B4 C1 (Cm), at the r2SCAN geometry
functional: GLLB-SC
theoretical band-gap energy: 4.31 eV
observed: B4 C1 (icosahedral, R-3m): band gap = 2.0 eV

orthorhombic CoP
functional: RPBE
bulk modulus K: 183 GPa

inverse spinel NiFe2O4 (Imma), structure optimized with r2SCAN+U
functional: G0W0@r2SCAN
theoretical smallest direct gap: 1.92 eV

I1 In1 (Cmcm), lattice parameters and atomic positions from r2SCAN+rVV10
functional: DFT-HSE06
remark: on the structure from r²SCAN+rVV10
ion-clamped dielectric constant: 8.72
observed: electronic permittivity = 7.7

Br1 Na1 O3 (P2_13)
functional: r2SCAN+D3
ion-clamped dielectric constant: 2.72

Hg3 Te4 Tl2 (C2/c)
functional: HSE06+D3
theoretical smallest direct gap: 1.07 eV
observed: optical gap = 0.9 eV (at an unstated temperature)

B3 Ca5 F1 O9 (Cm)
functional: DFT-PBEsol
volume per atom: 12.4 Å^3/atom
observed: volume = 12.59 Å³/atom (diffraction)

B2 Fe2 O5 (P-1)
functional: r2SCAN0
a: 3.244 Å
cell length b: 6.103 Å
lattice constant c: 9.326 Å
lattice angle α: 104.23 °
unit cell parameter beta: 90.63 °
γ: 91.77 °
observed: a = 3.231, b = 6.157, c = 9.355 Å (single crystal, single-crystal diffraction, on the paper's own axes)

rock-salt MgS
functional: LAK
ΔEf: -1.62 eV per atom
observed: formation enthalpy = -346 kJ/mol, or -1.793 eV/atom (298.15 K)

cotunnite-type SrH2
functional: DFT-PBE
a: 6.362 Å
cell length b: 3.857 Å
lattice constant c: 7.300 Å
observed: a = 6.382, b = 3.874, c = 7.322 Å (powder X-ray diffraction, on the paper's own axes)

chalcocyanite (CuSO4)
functional: HSE06+D3
static dielectric constant ε0: 7.2
observed: static permittivity = 10.3 (298 K, at 60 MHz)

rock-salt BaS (Fm-3m)
functional: revTPSS
single-crystal elastic constant C33: 97.2 GPa
single-crystal elastic constant C44: 18.0 GPa
single-crystal elastic constant C66: 18.0 GPa

alpha-BeSO4
functional: revPBE
ΔEf: -1.67 eV per atom
observed: formation enthalpy = -288.05 kcal/mol (α, 298 K)

Rh3 Th7 (P6_3mc)
functional: DFT-r2SCAN
volume per atom: 27.3 Å^3/atom
observed: volume = 27.40 Å³/atom (diffraction)

La3 Se4 (I-43d)
functional: optB86b-vdW
ΔEf: -2.09 eV per atom
observed: formation enthalpy = -1340 kJ/mol, or -1.984 eV/atom (298 K)

Ca2 Ge1 (Pnma)
functional: PBE+D3
ΔEf: -0.68 eV per atom

HoPt2 (Fd-3m)
functional: BLYP
volume per atom: 19.8 Å^3/atom
observed: volume = 18.19 Å³/atom (diffraction)

MnP-type IrSi
functional: AM05
a: 5.527 Å
cell length b: 3.197 Å
lattice constant c: 6.281 Å
observed: a = 5.546 Å (powder, on the paper's own axes)

defect chalcopyrite HgIn2Se4
functional: r2SCANh
a: 5.933 Å
lattice constant c: 11.641 Å
observed: a = 5.764, c = 11.8 Å

rock-salt VO (Fm-3m)
functional: vdW-DF3-opt2
ΔEf: -1.85 eV per atom
observed: formation enthalpy = -431.8 kJ/mol (face-centred cubic, 298 K)

spinel CdCr2Se4 (Fd-3m)
functional: rVV10
volume per atom: 23.3 Å^3/atom
observed: volume = 22.07 Å³/atom (diffraction)

CsCl-type TmAu (Pm-3m)
functional: BLYP
volume per atom: 23.5 Å^3/atom
observed: volume = 21.80 Å³/atom (diffraction)

KY(TeO3)2 (Pnma), on the r2SCAN structure
functional: G0W0@r2SCAN
theoretical smallest direct gap: 5.29 eV

Cs2 P2 Se6 Sn1 (P2_1/c)
functional: B3LYP
remark: it relaxed far from the starting structure
a: 10.680 Å
cell length b: 13.699 Å
lattice constant c: 11.861 Å
unit cell parameter beta: 94.52 °